{"formula": "MoSSe", "sg": "P-6m2", "case": "+5.4% shear strain between [1-100] and [11-20]", "xc": "HSE06@PBE", "calculated minimum vertical band gap [eV]": 1.466}
{"formula": "InGaN2", "sg": "P-4m2, no. 115", "xc": "GW (G0W0 from PBE)", "calculated minimum vertical band gap [eV]": 0.700, "experiment": "In0.5Ga0.5N (alloy, wurtzite, P63mc): band gap = 1.75 eV (film, 295 K, optical absorption)"}
{"formula": "Ga5PAs4", "sg": "I-4", "case": "+1.5% biaxial strain in the (001) plane, other dimensions held", "xc": "PBE0", "calculated minimum vertical band gap [eV]": 1.616, "experiment": "unstrained Ga5PAs4 (alloy, F-43m): band gap = 1.62 eV (300 K)"}
{"formula": "YScSi2O7", "sg": "C2, no. 5", "case": "under biaxial strain of +1.6% in the (100) plane, other dimensions fixed", "xc": "GW (G0W0 from PBE)", "calculated minimum vertical band gap [eV]": 7.696}
{"formula": "Ba2BiTaO6", "sg": "R-3, no. 148", "case": "under biaxial strain of -3% in the (0001) plane, other dimensions fixed", "xc": "GW (G0W0 from PBE)", "calculated minimum vertical band gap [eV]": 3.444, "experiment": "Ba2BiTaO6 (R-3): band gap = 3.2 eV (film, 40 nm, optical absorption)"}
{"formula": "CsAuAgCl3", "sg": "Ama2, no. 40", "xc": "PBE0@PBE", "calculated minimum vertical band gap [eV]": 4.227}
{"formula": "ZrTiO4", "sg": "I-4m2, no. 119", "case": "biaxially strained by -3% in the (001) plane", "xc": "GW (G0W0 from PBE)", "calculated minimum vertical band gap [eV]": 4.498, "experiment": "unstrained ZrTiO4 (alloy, Pbcn): band gap = 3.65 eV (diffuse reflectance at room temperature)"}
{"formula": "SnGeSiN4", "sg": "Pm, no. 6", "case": "under biaxial strain of +2% in the (001) plane, other dimensions fixed", "xc": "HSE06@PBE", "calculated minimum vertical band gap [eV]": 2.536}